| Crystal | Symmetry | Case | Functional | Remark | Result | experimental value |
|---|---|---|---|---|---|---|
| monoclinic ZrO2 | P21/c | -2.25% biaxial strain in the (010) plane, other dimensions held | LDA | doubtful | average nearest-neighbor distance 2.029 Å; shortest bond length from Zr to its first coordination sphere 2.000 Å | - |
| MgZn2O3 | P3m1, No. 156 | +1.5% (0001) biaxial strain | PBE | - | energy difference ΔE with respect to the unstrained lattice 3.988 meV atom⁻¹; mean biaxial stress (tension positive) 3.511 GPa | - |
| MgZnSSe | P3m1 | +2.4% biaxial strain in the (0001) plane, other dimensions held | PBEsol | - | hole effective mass mh* harmonically averaged over directions 0.341 m_0; energy difference ΔE with respect to the unstrained lattice 10.47 meV atom⁻¹; mean biaxial stress (tension positive) 3.083 GPa | - |
| Fe3CoMnNi | P4mm | on the lattice of Fe3CoPdNi | PBE | - | mean density of states in a window of roughly ±0.2 eV centred on EF 1.203 states/eV per atom; spin polarization near EF -2.50 %; largest on-site spin moment 2.742 μB | - |
| TiVO4 | Pmc21, No. 26 | - | PBEsol | - | volume 15.9 A^3/atom | - |
| Zr3Hf3N8 | R-3m, No. 166 | - | PET-OMat-S (machine-learned potential) | - | volume 13.5 A^3/atom | - |
| La2Pd2GaAs | Imm2, No. 44 | using the La2Ni2GaAs cell parameters | optB88-vdW | - | theoretical bandgap 0.00 eV | - |
| ZrNb5CN5 | P4mm | -1.6% uniaxial strain along [001] | MACE-MPA-0 (machine-learned potential) | - | energy difference ΔE with respect to the unstrained lattice 3.247 meV atom⁻¹; uniaxial stress (+ tensile, − compressive) -5.978 GPa | - |
| BaAl2HfO6 | P4/mmm | - | CHGNet 0.3.0 (machine-learned potential) | - | volume 10.7 A^3/atom | - |
| diamond-cubic Ge | Fd-3m | - | BLYP | - | volume 26.0 A^3/atom | volume = 22.64 Å³/atom (298 K, diffraction) |
| barium zirconate | P4mm, No. 99 | using the PbZrO3 cell parameters | mBJ | - | theoretical bandgap 4.11 eV | unstrained BaZrO3 (cubic perovskite, Pm-3m): band gap = 4.76 eV (UV-visible transmittance) |
| willemite-II Si3N4 | I-43d | - | PW91 | - | volume 9.8 A^3/atom | Si3N4 (P63/m): volume = 10.40 Å³/atom (295 K, diffraction) |
| K4NiCr2O6 | C2/m, No. 12 | - | PBE+U | - | largest on-site spin moment 2.870 μB | - |
| B20 CoSi | P213 | +1% uniaxial strain along [001] | PBEsol | - | volume 10.7 A^3/atom | - |
| MgZn5O6 | P3m1, No. 156 | +3% axial strain along [1-100] at fixed cross-section | PET-OMat-S+D3(BJ) (machine-learned potential) | - | energy difference ΔE with respect to the unstrained lattice 6.316 meV atom⁻¹; uniaxial stress (+ tensile, − compressive) 5.566 GPa | - |
| InGaSe2Te | R3m, No. 160 | - | LDA | doubtful: it includes the strain energy of another functional's geometry | formation enthalpy -0.35 eV/atom | - |